compound	symmetry	system	method	remark	result	expt.
Ca2Al3Hf18N23	R3m, #160	-	r2SCAN meta-GGA	-	density 11.41 g/cm³; energy above competing phases 42 meV/atom; cohesive energy 7.03 eV/atom; states at Fermi level 0.22 per eV per atom	-
ThW6Te8	R-3, #148	-	r²SCAN+rVV10	-	magnetic moment 0.00 μB per atom	-
Y2WO6	P212121	-	HSE06 hybrid DFT	-	volume 13.4 Å³ per atom	volume 12.98 Å³/atom (diffraction)
LiLa2VO6	P21/c	-	r2SCAN meta-GGA	-	bulk modulus 109 GPa	-
Zr7TaN8	P6_3/mmc, #194	-	r2SCAN meta-GGA	-	magnetic moment 0.00 μB per atom	-
Sc3ZrN3	I-43m, #217	-	r2SCAN meta-GGA	-	volume 13.3 Å³ per atom	-
G-La2Si2O7(103)	-	-	r2SCAN meta-GGA	-	surface energy 1.03 J/m²	-
Y2Ir3Cu	P6_3/mmc, #194	-	Meep, on r²SCAN	-	contrast of the mask's dense lines 94.6 %; mask's difference in best focus between two pitches 7.5 nm	-
ZnAl2GeN4	Pmn21	-	r2SCAN meta-GGA	-	formation energy -0.99 eV per atom	-
InN	P4_2/mnm, #136	-	HSE06 hybrid DFT	-	theoretical least direct gap 0.78 eV	InN (wurtzite, P63mc): band gap 0.69 eV (298 K)
ordered LiTa0.5Nb0.5O2	Pmma, #51	-	r²SCAN+rVV10	-	formation energy -2.59 eV per atom	-
KTl5O3	P31m	-	HSE06 with spin-orbit coupling	-	excess of the least direct gap over the band gap by HSE06 with spin-orbit coupling 0.00 eV; narrowing of HSE06's band gap by spin-orbit coupling 0.07 eV	-
CaAs2O6	P-31m, #162	temperature: 300	r2SCAN meta-GGA	-	lattice thermal conductivity along c at 300 K by the Boltzmann equation in r2SCAN 7.82 W/(m K)	-
YTa3O6	P-62m, #189	-	HSE06 hybrid DFT	-	theoretical band gap 2.07 eV	-
Zn4Se5	C2	-	HSE06 hybrid DFT	-	theoretical least direct gap 2.28 eV	-
BaSn3S4	R3, #146	-	HSE06, on the structure from r²SCAN+rVV10	-	electronic permittivity in HSE06 7.30	-
BiScAlTe3	R-3m, #166	-	r²SCAN+D4	-	volume 33.1 Å³ per atom	-
ReO3	P6/mmm, #191	-	r2SCAN meta-GGA	-	density 6.74 g/cm³; energy above competing phases 69 meV/atom; cohesive energy 5.65 eV/atom; states at Fermi level 0.47 per eV per atom	ReO3 (D0_9, Pm-3m): density 7.38 g/cm³
SrPb4Se5	P4/mmm, #123	-	r²SCAN+rVV10	-	shear modulus 29 GPa; Young's modulus 74 GPa	-
Hf7C5Cl4	P-3m1, #164	-	r2SCAN meta-GGA	-	bulk modulus 59 GPa	-
TiNbTe4	P2/c, #13	-	r²SCAN+rVV10	-	formation energy -0.66 eV per atom	-
As2S3	C2, #5	-	HISS	-	theoretical band gap by HISS 2.35 eV; theoretical excess of the least direct gap over the band gap by HISS 0.28 eV	As2S3 (amorphous): optical gap 2.3 eV (approximate one-photon absorption edge)
ScHf4N4	I4/m, #87	-	the Boltzmann equation for a metal (on r²SCAN's electron-phonon coupling, with PBEsol's spin-orbit correction)	-	mean free path of electrons at 300 K in r2SCAN, with any correction for spin-orbit coupling 5.6 nm; phonon-limited resistivity at 300 K 33.50 μΩ cm; resistivity at 300 K of a square wire 8 nm wide in r2SCAN, with any correction for spin-orbit coupling 40.9 μΩ cm; Drude lifetime of the electrons at 300 K in r2SCAN, with any correction for spin-orbit coupling 8.8 fs; ratio of the highest to the lowest resistivity by direction in r2SCAN, with any correction for spin-orbit coupling 1.43; phonon-limited resistivity at 300 K along the best direction in r2SCAN, with any correction for spin-orbit coupling 26.78 μΩ cm	-
CuCrO2	P63/mmc	temperature: 300, grain: 100	Boltzmann equation in r²SCAN+U	without scattering by spins	mean lattice thermal conductivity at 300 K by the Boltzmann equation in r2SCAN+U 68.94 W/(m K); lattice thermal conductivity in its worst direction at 300 K by the Boltzmann equation in r2SCAN+U 64.17 W/(m K); ratio of the best direction's lattice thermal conductivity to the worst's at 300 K by the Boltzmann equation in r2SCAN+U 1.22; mean lattice thermal conductivity in grains of 100 nm at 300 K by the Boltzmann equation in r2SCAN+U 28.11 W/(m K)	CuCrO2 (R-3m): thermal conductivity 5.5 W/(m K) (polycrystal, 300 K)
CaTiO2	P-6m2	-	r²SCAN+U	-	shear modulus 101 GPa; Young's modulus 235 GPa	-
YTc2	Pnnm, #58	spin-unpolarized	r2SCAN meta-GGA	-	formation energy -0.15 eV per atom	-
MgInN2	I-42d	-	r²SCAN+rVV10, from the Fermi surface	-	mean plasma frequency 2.58 eV	-
CeMo2O8	P-3m1, #164	-	r²SCAN+rVV10	-	bulk modulus 40 GPa	-
Ba6IrAu	Fdd2, #43	-	r2SCAN meta-GGA	-	product of λ and the phonons' mean square energy 8 meV²; logarithmic mean energy of the phonons that couple in r2SCAN 5.3 meV	-
Y2HfO5	C2/c, #15	-	r2SCAN meta-GGA	-	magnetic moment 0.00 μB per atom	-
MgPd3O4	Pm-3n, #223	-	HSE06 hybrid DFT	-	magnetic moment 0.00 μB per atom	-
BaAgBiSe3	P2_1/m, #11	-	r²SCAN+rVV10	-	formation energy -1.03 eV per atom	-